Computed values

compound; space group; system; theory; result; experiment
Sr-Mg-Au-Ga compound SrMgAu2Ga2; P-3m1; -; MS0; density of states within about 0.2 eV of the Fermi level 0.312 states/eV per atom; -
AlB2Mn2 MAB phase; -; +2% axial strain along [100] at fixed cross-section; DFT-PBEsol; "density of states within about 0.2 eV of the Fermi level 0.548 states/eV per atom; spin polarisation near the Fermi level 23.16 %; largest spin moment on one atom 0.386 μB; energy relative to the unstrained cell 5.052 meV/atom; uniaxial stress, positive in tension 8.981 GPa"; unstrained AlB2Mn2 (Cmmm): ordered moment 0.71 μB (for Mn, 1.6 K, neutron powder diffraction)
tungsten vanadium nitride WV2N; C2/m; -; DFT-PBEsol; "density of states within about 0.2 eV of the Fermi level 0.726 states/eV per atom; mean Fermi velocity 3.645 10⁵ m/s; shear modulus (Hill average) 120.1 GPa; Young's modulus (Hill average) 315.4 GPa; Drude plasma energy (mean over directions) 5.395 eV; resistivity times mean free path, ρλ (mean over directions) 7.513 10⁻¹⁶ Ω m²"; -
Mn-Fe-Al compound MnFeAl2; P4/mmm; biaxial ε_∥ = +1%, (100) plane; DFT-PBEsol; "density of states within about 0.2 eV of the Fermi level 0.832 states/eV per atom; mean Fermi velocity 2.554 10⁵ m/s; spin polarisation near the Fermi level -56.97 %; largest spin moment on one atom 2.213 μB; energy relative to the unstrained cell 2.265 meV/atom; mean in-plane stress, positive in tension 2.790 GPa"; -
Cu4PSi; R-3m; -; DFT-HSE06; "density of states within about 0.2 eV of the Fermi level 0.307 states/eV per atom; shear modulus (Hill average) 37.71 GPa; Young's modulus (Hill average) 102.0 GPa; elastic constant C11 166.7 GPa; elastic constant C12 94.01 GPa; elastic constant C13 83.66 GPa"; -
Ni-Al compound NiAl2; Fm-3m; -; DFT-HSE06; "density of states within about 0.2 eV of the Fermi level 0.342 states/eV per atom; mean Fermi velocity 11.43 10⁵ m/s"; -
Zr2N; I41/amd; -; DFT-HSE06; density of states within about 0.2 eV of the Fermi level 0.298 states/eV per atom; -
Hf3S2Se3Te; P3m1; (0001) biaxial strain, ε_∥ = -2.4%, ε_⊥ = 0; r2SCAN+D3(BJ); "density of states within about 0.2 eV of the Fermi level 0.165 states/eV per atom; energy relative to the unstrained cell 13.26 meV/atom; mean in-plane stress, positive in tension -3.495 GPa"; -
Ga5N3PSb; Imm2; -; DFT-PBEsol; density of states within about 0.2 eV of the Fermi level 0.203 states/eV per atom; -
tantalum arsenide Ta2As; P-62m; -; LAK; density of states within about 0.2 eV of the Fermi level 0.454 states/eV per atom; -
Pt3Se4Te2; P3m1; at 0.5 GPa; MN15-L; density of states within about 0.2 eV of the Fermi level 0.293 states/eV per atom; -
yttrium gallium silicide YGa2Si2; C2/m; -; HSE03; density of states within about 0.2 eV of the Fermi level 0.392 states/eV per atom; -